Computed values

compound	symmetry	case	functional	result	measured
Ga₂AlSb₃	I-4m2	-3% (001) biaxial strain	PBEsol	a 4.213 angstrom; c-axis length 18.85 angstrom; theoretical density 5.279 g cm⁻³; ⟨dNN⟩ 2.624 angstrom; shortest Ga–X distance (X in the first shell) 2.620 angstrom; distance from gallium to the furthest atom in its first coordination sphere 2.623 angstrom	-
KNO₃	R3m	[1-100] axis strained uniaxially by +2%	PBE	a 5.597 angstrom; c-axis length 9.350 angstrom; theoretical density 2.013 g cm⁻³; ⟨dNN⟩ 1.586 angstrom; shortest N–X distance (X in the first shell) 1.269 angstrom; distance from nitrogen to the furthest atom in its first coordination sphere 1.272 angstrom	unstrained KNO3 (R3m): a = 5.487, c = 9.156 Å (diffraction); unstrained KNO3 (niter, orthorhombic, Pnma): density = 2.1 g/cm³
In₅Al₃N₈	P3m1	-	PBE	a 3.395 angstrom; c-axis length 22.30 angstrom; theoretical density 5.720 g cm⁻³; ⟨dNN⟩ 2.016 angstrom; shortest N–X distance (X in the first shell) 1.879 angstrom; distance from nitrogen to the furthest atom in its first coordination sphere 2.205 angstrom	-
Al₃Ga₃WO₁₂	R3	under 9 GPa pressure	PBEsol	a 8.636 angstrom; c-axis length 8.086 angstrom; theoretical density 6.352 g cm⁻³; ⟨dNN⟩ 1.869 angstrom; shortest Al–X distance (X in the first shell) 1.828 angstrom; distance from aluminum to the furthest atom in its first coordination sphere 2.005 angstrom	-
Mg₂AgZn	Fm-3m	-	PBE	a 6.639 angstrom; theoretical density 5.036 g cm⁻³; ⟨dNN⟩ 2.875 angstrom	-
alpha-AlPO₄	-	[11-20] axis strained uniaxially by -1.5%	PBEsol	a 4.979 angstrom; c-axis length 11.04 angstrom; theoretical density 2.585 g cm⁻³; ⟨dNN⟩ 1.569 angstrom; shortest O–X distance (X in the first shell) 1.533 angstrom; distance from oxygen to the furthest atom in its first coordination sphere 1.537 angstrom	unstrained AlPO4 (P3121): density = 2.57 g/cm³ (printed as specific gravity); unstrained AlPO4 (berlinite, P3121): a = 4.942 Å (298 K, X-ray diffraction)
LaCrSi2O7	Cmme	-	PBE+U	a 7.982 angstrom; b 14.18 angstrom; c-axis length 4.557 angstrom	-
SrBiO₂I	Cmcm	[100] axis strained uniaxially by -1%	PBEsol	a 5.791 angstrom; b 13.46 angstrom; c-axis length 5.744 angstrom; theoretical density 6.758 g cm⁻³; ⟨dNN⟩ 2.527 angstrom; shortest Sr–X distance (X in the first shell) 2.460 angstrom	SrBiO2I (Cmcm): a = 5.872, b = 13.534, c = 5.736 Å (diffraction, on the paper's own axes)